Computed values

According to HISS, a (110)-oriented slab of Ru3Ti5 (about 9 Å thick, with Mn for the outermost Ru) has a calculated band gap of 0.0 eV. At the HISS level, the (010) face of orthorhombic Al2GaAs3 [No. 31] (12.1 Å film) shows a calculated band gap of 1.8 eV. According to DFT (PBEsol), a (010)-oriented slab of NiRuMo (about 8 Å thick (on the ordered crystal's own axes), with Co for the outermost Ni) has a calculated band gap of 0.0 eV. According to DFT (PBEsol), the (100) face of ThCr2Si2-type Fe2ErGe2 (5.9 Å film) (remark: doubtful) has a calculated band gap of 0.0 eV. Experiment gives bulk Fe2ErGe2 (I4/mmm) a band gap of 0 eV (metallic, no gap).